Calculated properties

At the HSE06 level, ScSbNi2O6 [R3] (-1% biaxial strain in the (11-20) plane) (remark: not the ground state; without LO-TO splitting) shows a highest zone-center phonon frequency of 737 cm-1. In experiments on unstrained ScSbNi2O6 (R3), the highest zone-centre phonon is 723 cm⁻¹ (polycrystal, unpolarised Raman).